DFT results

In the lab, unstrained Fe (Fm-3m) shows a volume of 11.58 Å³/atom (diffraction). Within DFT (r2SCAN), fcc Fe (Fm-3m) (-1.5% uniaxial strain along [110]) is found to have a cell volume per atom of 12.2 Å³ per atom.
When unstrained ZnSe (phase not stated) is measured, the hole mass is 0.6 m_e (300 K, zincblende and wurtzite not distinguished). ZnSe (P42/mnm) (+0.75% biaxial strain in the (100) plane) was studied in DFT (PBEsol), where its direction-averaged hole mass mh (harmonic mean) equals 0.353 m_e, its strain-induced change in total energy equals 0.574 meV atom⁻¹ and its average of the two in-plane principal stresses (tension taken as positive) equals 0.587 GPa.
Measurements on unstrained ZnSnO3 (R3c) find a band gap of 3.4 eV. Within BEEF-vdW, LiNbO3-type ZnSnO3 (R3c) (-0.75% biaxial strain in the (11-20) plane) is found to have a calculated energy gap of 1.18 eV.
Within DFT (r2SCAN), Hf3Ni4Si4 (Immm) is found to have an E_f of -0.88 eV/atom.